With vdW-DF-cx, we obtain for TaTiO4 (space group P2_1/c) a theoretical band gap of 0.00 eV. Calculations on Mg2ZrTiO6 (space group I4/m) with DFT (r2SCAN) yield a theoretical band gap of 3.18 eV. Calculations on InVTe4 (space group P-6m2) with PBE+D3(BJ) yield a theoretical band gap of 0.00 eV. With DFT-PBE, we obtain for WAlN (space group P4/nmm) a theoretical band gap of 0.00 eV. With RPBE, we obtain for lanthanum scandate (space group P2_1/m) a theoretical band gap of 4.20 eV. Measurements on LaScO3 (Pnma) find a band gap of 6.0 eV (onset of optical conductivity). With PBE0@PBE, we obtain for magnesium selenide (space group P6_3mc) a theoretical band gap of 4.13 eV. Experiment gives MgSe (zincblende, F-43m) a band gap of 4.0 eV. Calculations on TaMoN2 (space group P-6m2) with DFT (LDA) yield a theoretical band gap of 0.00 eV. With GW (G0W0 from PBE), we obtain for Li2IBr (space group P4/mmm) a theoretical band gap of 6.20 eV. With revPBE, we obtain for NbW3S8 (space group P-6m2) (+1.2% biaxial strain in the (0001) plane) a theoretical band gap of 0.00 eV. Calculations on InAsAl2P4 (space group P3m1) with DFT (LDA) yield a theoretical band gap of 0.00 eV. With DFT-PBE, we obtain for BaCaMg4P4 (space group P2/m) a theoretical band gap of 1.22 eV. Calculations on monoclinic silver carbonate (+4.5% biaxial strain in the (100) plane) with HSE06@PBE yield a theoretical band gap of 1.65 eV. As measured, unstrained Ag2CO3 (monoclinic, P21/m) has a band gap of 2.5 eV. With DFT-PBEsol, we obtain for Ag2NiSn (space group Pm) (+1.2% biaxial strain in the (001) plane) a theoretical band gap of 0.00 eV. With GW (G0W0 from PBE), we obtain for cubic perovskite lanthanum aluminate (-1.5% uniaxial strain along [111]) a theoretical band gap of 4.77 eV. In experiments on unstrained LaAlO3 (rhombohedral perovskite, R-3c), the band gap is 5.5 eV (single crystal, 300 K, VUV optical absorption). With HSE03, we obtain for an ultrathin sheet of Bi2ScSbTe6 a theoretical band gap of 1.23 eV. Calculations on TlAlBi2 (space group P4/mmm) with rSCAN yield a theoretical band gap of 0.00 eV. Calculations on dolomite (CaMgC2O6) (-3.6% biaxial strain in the (0001) plane) with GW (G0W0 from PBE) yield a theoretical band gap of 8.24 eV. Calculations on 1T-titanium diselenide (space group P-3m1) (at 4.5 GPa) with LDA (VWN) yield a theoretical band gap of 0.00 eV. In the lab, TiSe2 (1T, normal state (1x1x1), P-3m1) at ambient pressure shows a band gap of 0.07 eV (300 K, earlier equilibrium experiments). Calculations on tantalum pentoxide (space group I4/mmm) with AM05 yield a theoretical band gap of 1.62 eV. As measured, Ta2O5 (phase not stated) has a band gap of 4.0 eV (approximate). Calculations on Mn3Ni3AsP2 (space group P-6) with DFT-PBEsol (remark: not the ground state) yield a theoretical band gap of 0.00 eV. With r²SCANh, we obtain for ScGe2SbTe5 (space group P3m1) (+3% shear strain between [1-100] and [0001]) a theoretical band gap of 0.71 eV. Calculations on InGa7N8 (space group Cmm2) with DFT (LDA) yield a theoretical band gap of 0.96 eV. Calculations on Ni2AgSn (space group Fm-3m) (+3% uniaxial strain along [111], other dimensions held) with DFT (LDA) yield a theoretical band gap of 0.00 eV. With hybrid DFT (HSE06), we obtain for Pb2HfTiO6 (space group P4mm) a theoretical band gap of 3.76 eV.